DFT results

With hybrid DFT (HSE06), we obtain for Ga$_{5}$ScN$_{6}$ in Pmm2 (using the Ga$_{5}$AlN$_{6}$ cell parameters) a calculated bandgap of 3.59 eV.
Calculations on Ba$_{3}$TiO$_{5}$ in P$\bar{4}$3m with hybrid DFT (HSE06) yield a density of 5.103 g/cm^3, an average distance from each atom to its closest neighbor of 2.214 Å, a lattice constant a of 5.601 Å and an average of the 4 shortest interatomic distances from the Ti site of 1.810 Å.
Calculations on epsilon-bismuth(III) oxide (-3.6% (001) biaxial strain) with DFT-PBEsol yield a volume of 16.5 Å^3/atom. In the lab, unstrained Bi2O3 (Pccn) shows a volume of 17.62 Å³/atom (293 K, diffraction).
Calculations on TiPtO$_{4}$ in Imm2 with AM05 yield a density of states within about 0.4 eV of the Fermi energy of 0.169 states/eV per atom.
With hybrid DFT (HSE06), we obtain for VTi$_{2}$Si$_{2}$C$_{5}$ in P3m1 a calculated bandgap of 0.00 eV.
Calculations on C13H11Br2N2Sb in Cm (+1% biaxial strain in the (001) plane) with DD-r²SCANH yield a calculated smallest valence-to-conduction band gap at the same k-point of 4.289 eV.
Calculations on WTe2 in P-6m2 (-0.5% biaxial strain in the (0001) plane) with hybrid DFT (HSE06) yield a calculated bandgap of 1.38 eV. Measurements on WTe2 (1T') find a band gap of 0.06 eV (monolayer, film, epitaxial, approximate, spin-orbit gap, STS and ARPES).
With DFT-PBEsol, we obtain for Mg$_{2}$InSbO$_{6}$ in R3 (-1% [0001] uniaxial strain) a median of the optical transition energies of 8.597 eV, a strain-induced change in total energy of 0.797 meV atom⁻¹ and a σ (uniaxial, tension positive) of -2.026 GPa.
With DFT (LDA), we obtain for Au$_{9}$ZnGa$_{2}$ in P4/mmm a density of states within about 0.4 eV of the Fermi energy of 0.372 states/eV per atom.
With DFT (r2SCAN), we obtain for hafnium oxysulfide (HfOS) in P2$_{1}$3 (under uniaxial strain of +3% in the [001] direction, other dimensions fixed) an ε(0) of 16.0.
Calculations on NpCuSbO in P4/nmm (sheared by +1.8% between the [110] and [001] axes) with hybrid DFT (HSE06) yield a net magnetization of 0.81 μB per atom.
With SevenNet-0 (machine-learned potential), we obtain for CaMgCu$_{2}$Al$_{2}$ in P$\bar{3}$m1 a second-order elastic constant C$_{44}$ of 21.13 GPa, a polycrystalline Poisson's ratio ν (Hill average) of 0.321, a longitudinal acoustic velocity (polycrystalline average) of 5.155 km/s, a transverse acoustic velocity v$_{T}$ in polycrystalline form of 2.646 km/s and a θ$_{D}$ from elastic constants of 333.0 K.
With hybrid DFT (HSE06), we obtain for Zr$_{6}$CuSn in Pm$\bar{3}$ a calculated bandgap of 0.00 eV.
With DFT-PBEsol, we obtain for Co$_{4}$Ni$_{3}$Cu in P2/m (-2% [010] uniaxial strain) a density of states within about 0.2 eV of the Fermi energy of 1.032 states/eV per atom, a spin polarization P close to the Fermi level of -69.58 %, a highest spin magnetic moment among all atomic sites of 1.688 Bohr magnetons, a strain-induced change in total energy of 4.567 meV atom⁻¹ and a σ (uniaxial, tension positive) of -7.244 GPa.
Calculations on Hf$_{2}$Te in Cmcm with hybrid DFT (HSE06) yield a calculated bandgap of 0.00 eV.
With r²SCAN+D3(BJ), we obtain for ScSb3S3Te3 in Pm an average of the 6 shortest interatomic distances from the Sc site of 2.792 Å.